Calculated properties

Measurements on MnO2 (P42/mnm) find a formation enthalpy of -1.796 eV/atom (β, 298.15 K). When β-manganese dioxide is calculated with B3LYP, the heat of formation is -1.8 eV atom⁻¹.
We ran r²SCAN+rVV10 on monoclinic K3(SH)S (P21/c, #14) and found that its heat of formation is -1.1 eV atom⁻¹.
We ran the study of a defect (r²SCAN, against HSE06's band edges) on Ga replacing Ta in orthorhombic Ba2Ta2O7 (Cmcm, #63) and found that its defect formation energy at mid-gap under the most favorable growth conditions is 2.14 eV.
We ran r²SCAN+rVV10 on the (101) surface of CaSbS2Br (C2/m) and found that its γ_surf is 0.3 J m-2.
We ran r2SCAN on Mo2GaC MAX phase (P63/mmc, #194) and found that its K0 is 204 GPa.
We ran HSE06 on Ag2MoBr6 (P-31c) and found that its calculated Eg is 0.3 eV.
When tetragonal HfTa2N (P4/nmm, #129) is calculated with r2SCAN, the heat of formation is -0.9 eV atom⁻¹.
When tetragonal TlCu4Se3 (P4/mmm, #123) is calculated with r²SCAN+rVV10, the heat of formation is -0.2 eV atom⁻¹.
We ran r2SCAN on Li4TaO5 (I4/m) and found that its K0 is 92 GPa.
When beta-potassium sulfate is calculated with G0W0@r²SCAN, before the exciton, the one-shot GW bandgap before subtracting the exciton binding energy is 9.05 eV.
We ran r2SCAN on Mg3Rh2Cd3 (P-62m) and found that its shear modulus μ is 34 GPa and its E is 90 GPa.
When monoclinic lithium zinc germanate (Pc, #7) is calculated with r²SCAN+rVV10, the average volume per atom is 11 Å³/atom.
When monoclinic Dy3Er2S6 (C2/m, #12) is calculated with r2SCAN, the shear modulus μ is 53 GPa and the E is 130 GPa.
When a Be interstitial in trigonal Fe7Ni2 (P-3m1, #164) is calculated with r2SCAN, the single-atom beryllium binding energy in the host is -2.49 eV, the relaxation volume of one Be interstitial is 11.0 Å³ and the total magnetic moment of the cell with one extra Be atom relative to the pristine cell is -0.72 μB.
When the (100) surface of GeSiSe3 (P21/c) is calculated with r²SCAN+rVV10, the semi-local DFT ionization potential (IP) is 4.73 eV and the CBM depth below vacuum (semi-local functional) is 3.59 eV.
Measurements on AgO (P21/c) find a band gap of 1.0 eV (lower end of a quoted experimental range). We ran r2SCAN on monoclinic silver(II) oxide and found that its calculated Eg is 0.1 eV.
We ran r2SCAN on orthorhombic LiCaBi (Pnma, #62) and found that its density is 5.45 g/cm3, its energy above the lowest-energy combination of other phases is -80 meV per atom and its atomization energy per atom is 2.95 eV atom⁻¹.
When KFeCl4 (Pnna) is calculated with r²SCAN+U+rVV10, the heat of formation is -1.5 eV atom⁻¹.
When Mg2GaSbN4 (Pmn21) is calculated with r²SCAN+rVV10, the density is 4.82 g/cm3, the energy above the lowest-energy combination of other phases is 22 meV per atom and the atomization energy per atom is 4.19 eV atom⁻¹.
When triclinic LiMg6RhBe8Si16P32 (P1, #1) (treated as non-magnetic) is calculated with r2SCAN, the heat of formation is -0.4 eV atom⁻¹.
When 3C-silicon carbide is calculated with the study of doping limits (r²SCAN, against HSE06's band edges), the depth of the n-type pinning level below the bottom of the conduction band is -2.34 eV and the p-type Fermi level limit above Ev is -0.60 eV.
We ran r2SCAN on trigonal SrPt6B4 (P-3m1, #164) and found that its average volume per atom is 16 Å³/atom.
We ran HSE06 on orthorhombic ordered In2Se0.5S2.5 (Pmmn, #59) and found that its calculated minimum direct energy gap is 1.27 eV and its calculated band-gap energy (incl. SOC) is 1.26 eV.
When aluminum dissolved at low concentration in β-tungsten is calculated with r2SCAN, the ΔH_sol(Al on W site) is 0.05 eV, the W-site substitutional solution enthalpy of Al at solute saturation is 0.38 eV and the volume change per Al atom substituting for W is -2.6 Å³.
We ran r2SCAN on the (111) surface of ZrPt2Cu (P4/mmm) and found that its γ_surf is 1.3 J m-2.
We ran r²SCAN+U on orthorhombic Ca3Co2O7 (Cmc21, #36) and found that its heat of formation is -2.1 eV atom⁻¹.
Measurements on ZnSb2O6 (P42/mnm) find a band gap of 3.35 eV (powder, UV-vis diffuse reflectance). We ran HSE06 on tetragonal zinc antimonate (P42/mnm, #136) and found that its calculated minimum direct energy gap is 2.72 eV and its calculated band-gap energy (incl. SOC) is 2.72 eV.
When a (113) slab of orthorhombic Pd6Si (Cmcm, #63) is calculated with r2SCAN, the work function Φ is 4.9 eV.
When monoclinic NbTe5 (P21/m, #11) is calculated with r²SCAN+D4, the density is 6.21 g/cm3 and the DOS(EF) is 0.377 per eV per atom.
When orthorhombic lithium orthothioborate (Pnma, #62) is calculated with r²SCAN+rVV10, the magnetic moment is 0.0 Bohr magnetons per atom.
When monoclinic Hf3Pd3Al2 (C2/m, #12) is calculated with r2SCAN, the average volume per atom is 18 Å³/atom.
When a (010) slab of monoclinic InAl2As3 (Cc, #9) is calculated with r²SCAN+rVV10, the ionization energy is 5.5 eV.